Calculated properties

At the r2SCAN level, zinc blende iron mononitride in F4̄3m ((001) in-plane biaxial strain of +1%) shows a volume of 9.4 Å³/atom. In the lab, unstrained FeN (F-43m) shows a volume of 9.99 Å³/atom (diffraction). According to MACE-MPA-0+D3(BJ) (machine-learned potential), SnGeSi2O8 in Pmmm (+2.4% uniaxial strain along [010]) has a volume of 9.7 Å³/atom. At the PBEsol level, ErS in P63/mmc shows a density of states within about 0.2 eV of the Fermi level of 7.734 states/eV per atom, a mean Fermi velocity of 0.259 10⁵ m/s, a spin polarisation near the Fermi level of -96.26 % and a largest spin moment on one atom of 2.273 μB. At the PBEsol level, GeTiO₄ in Cmmm (lattice parameters set to GeSiO₄ values) (remark: without LO-TO splitting) shows a highest zone-center phonon of 988 cm-1. At the optB88-vdW level, Mn₃Pd₃AsP₂ in P6̄2m (remark: doubtful: it includes the strain energy of another functional's geometry) shows a formation energy of -0.24 eV/atom. At the MACE-MPA-0 (machine-learned potential) level, SrHfBi₂Sb₄ in P4/mmm (1 GPa) shows a volume of 27.6 Å³/atom. According to PBE, TiN (titanium nitride) has a volume of 9.6 Å³/atom. Experimentally, TiN (Fm-3m) has a volume of 9.51 Å³/atom (diffraction). At the PBE level, CuAu-ordered Ga₂AsP shows a density of 4.571 g/cm³, a mean distance to the nearest neighbour of 2.423 Å, a lattice constant a of 3.980 Å, a lattice constant c of 5.627 Å and a mean distance from the Ga site to its 4 nearest neighbours of 2.437 Å. According to r2SCAN, BaBi2Ni2O7 in R32 has a magnetic moment of 0.00 μB/atom. At the PBEsol level, Pr₂V₂O₇ in Fd3̄m shows a calculated band gap of 0.00 eV. At the PBE level, RuAl₂Co in Fm3̄m (10 GPa) shows a calculated band gap of 0.00 eV. According to PET-OMat-S (machine-learned potential), HfWTi₃C₅ in R3m has an elastic constant C44 of 191.4 GPa. According to HSE06@PBE, sinoite (disilicon dinitride oxide) ((001) in-plane biaxial strain of -3%, no out-of-plane cell relaxation) has a calculated smallest direct gap of 7.075 eV. According to r2SCAN, HfVTi2O8 in Pmm2 has a volume of 10.0 Å³/atom. According to PBEsol, SiGe3O8 in Immm has an electron effective mass of 0.28 m_e. At the PBEsol level, AuCuSn₂ in P3̄m1 (-3.6% uniaxial deformation along [0001], cell otherwise fixed) shows a lowest optical phonon at the zone centre (negative if imaginary) of 83.85 cm⁻¹. According to PBEsol, SnGeCS in R3m (16 GPa) has a density of states within about 0.2 eV of the Fermi level of 0.180 states/eV per atom. At the SevenNet-0 (machine-learned potential) level, Be₂TeSe in P4̄m2 shows a formation energy of -0.58 eV/atom. At the r2SCAN level, Pb₂CdSe₃ in P3̄m1 shows a calculated smallest direct gap of 0.898 eV. At the GFN1-xTB (tight binding) level, Bi₃Te₂Se in P3m1 (remark: without LO-TO splitting) shows a highest zone-center phonon of 198 cm-1. At the PET-MAD-S 1.6 (machine-learned potential) level, fluorite-type CoSi2 in Fm-3m (+1.6% biaxial strain in the (110) plane) (remark: without LO-TO splitting) shows a highest zone-center phonon of 312 cm-1. According to PW91, Au₅Cu₃Sn₈ in P3̄m1 has a density of states within about 0.4 eV of the Fermi level of 0.348 states/eV per atom. According to HSE06, InAlP2 in P-4m2 (-1% uniaxial strain along [110]) has a calculated smallest direct gap of 2.324 eV. Experimentally, Al0.5In0.5P (alloy, F-43m) has a smallest direct gap of 2.61 eV (film, 6e+17 carriers per cm³, p-type cladding layer in laser structure, photoreflectance). According to PBE0@PBE, zinc-blende SiGe in F-43m (-0.8% biaxial strain in the (110) plane) has a calculated band gap of 1.58 eV. As measured, Si0.5Ge0.5 (alloy, amorphous) has an optical gap of 1.45 eV (film, hydrogenated a-Si,Ge:H, about 50 at.% Ge, glow discharge, Tauc plot).